Calculated properties

* Sn3Si [R3m, No. 160]: DFT-PBE mean atomic volume 32.2 A^3/atom
* W5Mo2 [Fmmm, No. 69], +1.2% [010] uniaxial strain: DFT-r2SCAN mean atomic volume 15.9 A^3/atom
* HgZnSeTe [R3m, No. 160], -1% [11-20] uniaxial strain: DFT-PBE mean atomic volume 29.9 A^3/atom
* CuGaTe2 (copper gallium telluride) [R3m, No. 160]: DFT-PBE calculated E_gap 0.00 eV; vs experiment: CuGaTe2 (phase not stated): band gap = 1.23 eV (298 K, direct)
* ScZrTaV [Pmm2, No. 25]: SCAN (remark: doubtful: it includes the strain energy of another functional's geometry) formation energy per atom 0.29 eV per atom
* ferroelectric LiNbO3 [R3c]: DFT-PBE mean atomic volume 10.9 A^3/atom; vs experiment: volume = 10.55 Å³/atom (diffraction)
* CrNb3S6 [P6_322, No. 182], ISPIN = 1: DFT-PBEsol a 5.684 angstrom, length of lattice vector c 11.63 angstrom, density 5.337 g/cm^3, avg. NN distance rNN 2.345 angstrom; vs experiment: CrNb3S6 (hexagonal Nb3CoS6 type, P6322): a = 5.741, c = 12.101 Å (powder x-ray diffraction)
* GeSiC2 [P3m1, No. 156], +1.2% (11-20) biaxial strain: DFT-PBEsol a 3.172 angstrom, length of lattice vector c 5.241 angstrom, density 4.572 g/cm^3, avg. NN distance rNN 1.922 angstrom, min. Ge–1NN distance 1.954 angstrom, longest Ge bond length in the first coordination shell 2.015 angstrom
* L12-ordered Fe3Pt: PET-OMat-S (machine-learned potential) mean atomic volume 13.1 A^3/atom; vs experiment: volume = 12.97 Å³/atom (diffraction)
* Sn2ZrS6 [P-3m1, No. 164]: HSE06@PBE calculated E_gap 2.04 eV
* HfZr3O8 [P-4m2, No. 115], -1.6% (001) biaxial strain: DFT-PBE calculated E_gap 4.22 eV
* SbVSe4 [P-6m2, No. 187], fixed SbVS4 cell: PBE+D3(BJ) magnetization M 0.11 μ_B/atom
* WMo3S8 [P-6m2], -1% biaxial strain in the (0001) plane: optB88-vdW harmonic average of the effective mass of holes over crystal directions 0.775 m_0
* Al3PAs2 [P3m1, No. 156]: HSE06@PBE calculated Eg (direct) 2.966 eV
* NiPt [P-6m2, No. 187]: DFT-PBEsol electronic DOS in a window of about ±0.2 eV centered on the Fermi energy 1.694 states/eV per atom, average band velocity magnitude at EF 2.458 10⁵ m/s, spin polarization around the Fermi energy -74.31 %, largest local magnetic moment (spin contribution) 0.801 μB, direction-averaged Drude plasma frequency 6.215 eV, intraband plasma frequency ωp (E ∥ ab) 6.743 eV; vs experiment: Ni0.5Pt0.5 (alloy, Fm-3m): ordered moment = 0.28 μB (for Ni, magnetic diffuse neutron scattering)
* HfSnS3Se [Cm], -1% biaxial strain in the (001) plane: PBE+D3(BJ) total energy per atom referenced to zero strain 1.459 meV atom⁻¹, average in-plane normal stress (+ tensile, − compressive) -0.956 GPa
* Fe3Ni5Zn2 [P4/mmm, No. 123]: DFT-PBE formation energy per atom -0.12 eV per atom
* SrSi2 [R-3m]: MACE-MPA-0 (machine-learned potential) formation energy per atom -0.32 eV per atom; vs experiment: SrSi2 (I41/amd): formation enthalpy = -120.9 kJ/mol (298 K, Knudsen effusion mass spectrometry and weight loss)
* hexagonal Mg2Ni [P6_222, No. 180], -1.2% (10-10) biaxial strain: DFT-r2SCAN electronic DOS in a window of about ±0.4 eV centered on the Fermi energy 0.460 states/eV per atom
* Pb2ZrTiO6 (PZT 50/50) [R3m, No. 160]: DFT-PBEsol mean atomic volume 13.3 A^3/atom
* LaNi3Pb2 [P6/mmm, No. 191], pressurized to 1.5 GPa: DFT-PBE mean atomic volume 20.0 A^3/atom
* CrSi (chromium monosilicide) [P6_3/mmc, No. 194]: SCAN electronic DOS in a window of about ±0.2 eV centered on the Fermi energy 0.311 states/eV per atom, average band velocity magnitude at EF 2.658 10⁵ m/s, spin polarization around the Fermi energy 54.19 %, largest local magnetic moment (spin contribution) 2.346 μB
* chalcopyrite copper aluminum ditelluride, +2.4% [110] uniaxial strain: DFT-PBEsol mean atomic volume 27.4 A^3/atom
* Mn5SbO12 [C2/m, No. 12], under biaxial strain of +3.6% in the (001) plane, other dimensions fixed: PBE+D3(BJ) largest local magnetic moment (spin contribution) 2.928 μB, average in-plane normal stress (+ tensile, − compressive) 12.06 GPa